Simulation summary

crystal; space group; case; theory; remark; result; measured
Nb6PtPd; P4/mmm; +1% biaxial strain parallel to (110); PBE; -; volume 17 Å³ per atom; -
NbZrGe2O8; I-4m2; -; PBE; doubtful: it includes the strain energy of another functional's geometry; energy of formation -2.2 eV per atom; -
AsI3; R-3; pressure: 2 GPa; rev-vdW-DF2; without LO-TO splitting; top optical phonon 201 cm⁻¹; AsI3 (R-3) at ambient pressure: highest zone-centre phonon 216 cm⁻¹ (solid-state vibrational spectra)
CaCdPF; P4/nmm; -; PET-MAD-S 1.6 (machine-learned potential); -; lowest optical phonon at the zone centre (negative if imaginary) 53.88 cm⁻¹; -
Pb3HfNb2O9; Cmmm; -1.2% biaxial strain parallel to (001); SevenNet-0 (machine-learned potential); -; volume 14 Å³ per atom; -
SiSn; I-4m2; -; r²SCAN+rVV10; -; "density of states within about 0.2 eV of the Fermi level 0.374 states/eV per atom; mean Fermi velocity 12.97 10⁵ m/s"; -
InHgS; P4/mmm; -; LDA; -; energy of formation 0.1 eV per atom; -
V2SeS; C2/m; -; PET-MAD-S 1.6 (machine-learned potential); -; bulk modulus 130 GPa; -